DFT results

Calculations on Cu2Ga2STe3 in C2 with PET-OMat-S+D3(BJ) (machine-learned potential) (remark: without LO-TO splitting) yield a highest optical phonon frequency at Γ of 301 cm-1. With HSE06, we obtain for Ti6RhNi in Pm-3 (remark: without LO-TO splitting) a highest optical phonon frequency at Γ of 300 cm-1. Calculations on Zr3N2 in R-3m, #166 (under uniaxial strain of -2.4% in the [1-100] direction) with r2SCAN (remark: without LO-TO splitting) yield a highest optical phonon frequency at Γ of 502 cm-1. With PBEsol, we obtain for ScTiIr in P-62m, #189 (remark: without LO-TO splitting) a highest optical phonon frequency at Γ of 312 cm-1. With PBEsol, we obtain for TaZr2CN2 in I4mm, #107 (remark: without LO-TO splitting) a highest optical phonon frequency at Γ of 621 cm-1. Calculations on Hf3Nb5Ru4 in I4/mmm, #139 (under uniaxial strain of +2% in the [001] direction) with r2SCAN (remark: without LO-TO splitting) yield a highest optical phonon frequency at Γ of 232 cm-1. With PBEsol, we obtain for LaSeF in R-3m, #166 (remark: without LO-TO splitting) a highest optical phonon frequency at Γ of 365 cm-1. Calculations on GaGeO3 in P-31m, #162 (under uniaxial strain of -3.6% in the [11-20] direction) with r2SCAN (remark: without LO-TO splitting) yield a highest optical phonon frequency at Γ of 816 cm-1. Calculations on spinel ZnGa2O4 in Fd-3m, #227 (under uniaxial strain of +1.5% in the [110] direction) with GFN1-xTB (tight binding) (remark: without LO-TO splitting) yield a highest optical phonon frequency at Γ of 506 cm-1. In experiments on unstrained ZnGa2O4 (Fd-3m), the highest zone-centre phonon is 714 cm⁻¹ (Raman). With r2SCAN, we obtain for TiRuCoGa in F-43m, #216 (4 GPa) (remark: without LO-TO splitting) a highest optical phonon frequency at Γ of 274 cm-1. Calculations on SnHg3S4 in P-43m with LDA (remark: without LO-TO splitting) yield a highest optical phonon frequency at Γ of 281 cm-1. Calculations on NbCr3 in Immm, #71 (at the lattice parameters of VCr3) with HSE06 (remark: without LO-TO splitting) yield a highest optical phonon frequency at Γ of 408 cm-1. With HSEsol+SOC, we obtain for BaIn2Ga2 in I4/mmm, #139 (remark: without LO-TO splitting) a highest optical phonon frequency at Γ of 222 cm-1. With SevenNet-l3i5 (machine-learned potential), we obtain for Mo3Au2 in I4/mmm, #139 (remark: without LO-TO splitting) a highest optical phonon frequency at Γ of 255 cm-1. Calculations on RbLiGeF6 in P312, #149 (sheared by +2.4% between the [0001] and [1-100] axes) with r2SCAN (remark: without LO-TO splitting) yield a highest optical phonon frequency at Γ of 613 cm-1. Calculations on CdZn2SeTe2 in P2 (+2.4% uniaxial strain along [010], other dimensions held) with r2SCAN (remark: without LO-TO splitting) yield a highest optical phonon frequency at Γ of 191 cm-1. With r2SCAN, we obtain for L21 TaNi2Al (under biaxial strain of -0.5% in the (001) plane) (remark: without LO-TO splitting) a highest optical phonon frequency at Γ of 311 cm-1. With HSE06, we obtain for RuPt2Zn in I-4m2, #119 (remark: without LO-TO splitting) a highest optical phonon frequency at Γ of 222 cm-1. With PBEsol, we obtain for Ba2LaNbO6 in C2/m (+1% uniaxial strain along [100]) (remark: without LO-TO splitting) a highest optical phonon frequency at Γ of 750 cm-1. Calculations on Tl3Ga3S3Te2Se in P31m, #157 with SevenNet-0+D3(BJ) (machine-learned potential) (remark: without LO-TO splitting) yield a highest optical phonon frequency at Γ of 237 cm-1. Calculations on KAgO2 in C2/c, #15 with PBEsol (remark: without LO-TO splitting) yield a highest optical phonon frequency at Γ of 590 cm-1. Calculations on Hg2SnSiSb4 in I-4, #82 with r2SCAN (remark: without LO-TO splitting) yield a highest optical phonon frequency at Γ of 314 cm-1. With rVV10, we obtain for ordered SnSe1.5Te0.5 in P3m1, #156 (remark: without LO-TO splitting) a highest optical phonon frequency at Γ of 213 cm-1. Calculations on Ta2Nb3V in R-3m, #166 with HSE06 (remark: without LO-TO splitting) yield a highest optical phonon frequency at Γ of 353 cm-1. With GAM, we obtain for Hg4ZnSe2Te3 in R3m, #160 (-3% biaxial (11-20) strain at constant perpendicular cell length) (remark: without LO-TO splitting) a highest optical phonon frequency at Γ of 170 cm-1. With PBEsol, we obtain for rhombohedral perovskite KNbO3 (under biaxial strain of +2% in the (11-20) plane) (remark: without LO-TO splitting) a highest optical phonon frequency at Γ of 589 cm-1. Experiment gives unstrained KNbO3 (R3m) a highest zone-centre phonon of 600 cm⁻¹ (A1(TO) frequency). Calculations on PdNi2Ga in P4/mmm, #123 (under biaxial strain of +1.6% in the (110) plane) with HSE06 (remark: doubtful: it relaxed to a cell whose proportions differ from the given one's by over 8%; without LO-TO splitting) yield a highest optical phonon frequency at Γ of 238 cm-1. Calculations on In2GaAlP4 in P3m1 (at 6 GPa) with PBEsol+SOC (remark: without LO-TO splitting) yield a highest optical phonon frequency at Γ of 469 cm-1. With r2SCAN, we obtain for LuTe in P-6m2 (remark: without LO-TO splitting) a highest optical phonon frequency at Γ of 153 cm-1. With PET-OMAD-S (machine-learned potential), we obtain for Ga3Al2N4Sb in R3m, #160 (remark: without LO-TO splitting) a highest optical phonon frequency at Γ of 754 cm-1. With HSE06, we obtain for hcp Fe in P63/mmc (remark: without LO-TO splitting) a highest optical phonon frequency at Γ of 343 cm-1. Calculations on LaCu3 in R-3m, #166 with PBEsol (remark: without LO-TO splitting) yield a highest optical phonon frequency at Γ of 227 cm-1.